Computed values

* Ta4MoOs3 [#229]: PBE magnetization M 0.00 μB/atom
* Rb2Tl5Br7 [#71]: r²SCAN+rVV10 ρ 5.23 g/cc, energy above the convex hull of competing phases 62 meV atom⁻¹, cohesive energy per atom 2.89 eV atom⁻¹
* KCuIn2Se4 [#9]: r²SCAN mean atomic volume 28.7 A^3/atom
* Sr2ThO4 [Pbam]: r²SCAN magnetization M 0.00 μB/atom
* MnV2O7 [#65]: r²SCAN+U E_form -2.06 eV atom⁻¹
* InCrO2 [#166]: r²SCAN+U E_form -1.87 eV atom⁻¹
* PbMn2ZrO6 [#26]: r²SCAN+rVV10 mean atomic volume 11.3 A^3/atom
* CsCuF6 [R-3m]: HSE06 E_form -1.36 eV atom⁻¹
* HfIr2B2 [#70]: r²SCAN ρ 14.28 g/cc, energy above the convex hull of competing phases 218 meV atom⁻¹, cohesive energy per atom 7.17 eV atom⁻¹, DOS at EF 0.43 per eV per atom
* CsCl-type MgPd [Pm-3m]: PBE E_form -0.72 eV atom⁻¹
* NaBeF3 [#19]: r²SCAN+rVV10 magnetization M 0.00 μB/atom
* LaV2OF5 [#43]: r²SCAN mean atomic volume 14.5 A^3/atom
* Ra2FeO4 [#12]: r²SCAN ρ 7.36 g/cc, energy above the convex hull of competing phases 41 meV atom⁻¹, cohesive energy per atom 5.01 eV atom⁻¹
* BeAl2O4 [#227]: HSE06 calculated band-gap energy 8.70 eV [lab value: BeAl2O4 (Pnma): band gap = 9.0 eV (single crystal, 300 K, estimate from VUV reflection and luminescence excitation spectra)]
* NaFePd2O6 [#11]: r²SCAN+U E_form -1.04 eV atom⁻¹
* BaSiO3 [R-3m]: PBE E_form -2.71 eV atom⁻¹ [lab value: BaSiO3 (P212121): formation enthalpy = -388.7 kcal/mol (298 K)]